Computed values

With DFT-r2SCAN, we obtain for Cu3CoY8S4 in Cm, No. 8 a volume of 21 Å³ per atom.
With DFT-PBEsol, we obtain for chalcopyrite silver indium selenide in I-42d, No. 122 a volume of 27 Å³ per atom. Measurements on it find a volume of 27.27 Å³/atom (diffraction).
Calculations on TiV2Mn in Immm with DFT-PBEsol yield a volume of 13 Å³ per atom.
Calculations on TiHfSi2O8 in Immm, No. 71 with DFT-PBEsol yield a volume of 10 Å³ per atom.
With DFT-r2SCAN, we obtain for BiSrNa in P-62m, No. 189 a volume of 34 Å³ per atom.
Calculations on MoTi3Ge8 in Pm, No. 6 with DFT-PBEsol yield a volume of 16 Å³ per atom.
Calculations on BiSnIn in F-43m, No. 216 with DFT-r2SCAN yield a volume of 34 Å³ per atom.
Calculations on Cu4LuYO8 in I-4, No. 82 with DFT-r2SCAN yield a volume of 11 Å³ per atom.